We ran SevenNet-l3i5 (machine-learned potential) on Fe3Co3Mn2 (Fmmm) and found that its volume per atom is 10.9 Å³ per atom.
We ran rVV10 on C18H12F4 (P-1) (-2% uniaxial strain along [010]) and found that its volume per atom is 9.9 Å³ per atom. Experiment gives unstrained C18H12F4 (P-1) a volume of 10.41 Å³/atom (183 K, diffraction).
We ran HSE06 on Mn2Co2Pd2GaAl (P-4m2) and found that its volume per atom is 13.9 Å³ per atom.
We ran PBEsol on Cd2HgSeTe2 (Imm2) and found that its density of electronic states g(E) within roughly 0.2 eV on either side of the Fermi level is 0.440 states/eV per atom.